First-principles data

At the PBE+D3(BJ) level, As₂Ga₃P [P3m1] ((0001) biaxial strain, ε = +0.5%) shows a calculated smallest direct gap of 0.482 eV. According to PBE+D3(BJ), Bi₃GaIn₂ [C222] has a density of states within about 0.4 eV of the Fermi level of 0.362 states/eV per atom. According to PET-OMat-S (machine-learned potential), SSeTeZn₃ [P3m1] has a volume of 24 Å³/atom. At the PBE+D3(BJ) level, CdO₆Sn₅ [Pmm2] ((001) biaxial strain, ε = +0.5%) shows a longest distance from Cd to its first shell of neighbours of 2.357 Å and a strain normal to the (001) plane of -0.217 %. At the DFT-PBE level, Fe₂Mn [Fmmm] shows a lattice constant a of 2.796 Å, a lattice constant b of 3.980 Å, a lattice constant c of 12.07 Å, a density of 8.238 g/cm³ and a mean distance to the nearest neighbour of 2.432 Å. According to MACE-MPA-0 (machine-learned potential), AlInN₄Sc₂ [I4̄m2] has a volume of 11 Å³/atom. According to DFT-r2SCAN, Al₂LaO₆Y [P4/mmm] (under an applied pressure of 3 GPa) has a lattice constant a of 3.717 Å, a lattice constant c of 7.433 Å, a density of 6.109 g/cm³, a mean distance to the nearest neighbour of 2.001 Å, a shortest distance from Y to its first shell of neighbours of 2.590 Å and a longest distance from Y to its first shell of neighbours of 2.628 Å. According to DFT (LDA), SiTa₂V₃ [P6₃/mmc] has a calculated band gap of 0.0 eV. According to SevenNet-l3i5 (machine-learned potential), Co2Ni3Si10 [R-3m] has a shear modulus (Hill average) of 27.89 GPa, a Young's modulus (Hill average) of 79.24 GPa, an elastic constant C11 of 211.1 GPa, an elastic constant C12 of 147.1 GPa, an elastic constant C13 of 139.4 GPa and an elastic constant C33 of 220.2 GPa. According to DFT-PBE, gallium bismuthide [F4̄3m] (at the lattice parameters of GaSb) (remark: without LO-TO splitting) has a highest zone-center phonon of 207 cm-1. At the PET-OMat-S (machine-learned potential) level, Cs2CuF6 [Fm-3m] (-4.5% biaxial strain in the (001) plane) shows a volume of 20 Å³/atom. When unstrained Cs2CuF6 (Fm-3m) is measured, the volume is 19.41 Å³/atom (diffraction). At the DFT (LDA) level, molybdenum mononitride [P6₃mc] (initially wurtzite) (remark: doubtful: it includes the strain energy of another functional's geometry) shows a formation energy of -0.5 eV/atom. Measurements on MoN (phase not stated) find a formation enthalpy of -70 kJ/mol.